When hematite (iron(III) oxide) (+1.5% biaxial strain in the (0001) plane) is calculated with r²SCAN, the perpendicular strain ε_⊥ along the (0001) normal is -1.441 %.
We ran MACE-MPA-0 (machine-learned potential) on CuAlSi₂O₆ [C2/c] and found that its Hill-averaged shear modulus G_H is 27.06 GPa and its Young's modulus E in the Hill approximation is 70.30 GPa.
We ran PET-OMat-S (machine-learned potential) on Ru₃Ir₂Co [P-3m1] and found that its formation enthalpy is 0.1 eV per atom.
When lutetium trifluoride [P-3m1] (-2.4% uniaxial strain along [0001]) is calculated with GGA-PBE (remark: doubtful), the lowest zone-center optical phonon frequency (negative if imaginary) is 102.9 1/cm.
We ran PET-OMat-S (machine-learned potential) on Sn₃CGe₂ [P3m1] and found that its lowest zone-center optical phonon frequency (negative if imaginary) is 35.45 1/cm.
When HfZr₂Ti₂N₅ [R-3m] (+2% uniaxial strain along [0001], other dimensions held) is calculated with RPBE, the density of states within about 0.2 eV of the Fermi energy is 0.364 states/eV per atom.
We ran PBE0@PBE on Na₂HCl [R-3m] (-0.8% biaxial strain in the (0001) plane) and found that its calculated minimum vertical band gap is 5.960 eV.
We ran MACE-MPA-0 (machine-learned potential) on CdZnSSe [Pmm2] (+2.25% biaxial strain in the (100) plane, other dimensions held) and found that its E_strained − E_unstrained is 9.365 meV atom⁻¹ and its mean in-plane stress (negative in compression) is 2.556 GPa.
When β-silicon nitride (+1.5% biaxial strain in the (0001) plane) is calculated with GGA-PBE, the volume is 11 Å³/atom. In experiments on unstrained Si3N4 (P63/m), the volume is 10.39 Å³/atom (200 K, diffraction).
When TiGe₂O₆ [C222] is calculated with r²SCAN+rVV10, the formation enthalpy is -2.2 eV per atom.
We ran r²SCAN on nickel monosilicide [Pmmn] (-1.5% uniaxial strain along [001]) and found that its lowest zone-center optical phonon frequency (negative if imaginary) is 188.0 1/cm.
When Mg₂TiSiO₆ [R3] (+1.6% biaxial strain in the (10-10) plane, other dimensions held) is calculated with mBJ (remark: doubtful), the CBM effective mass is 3.57 m0.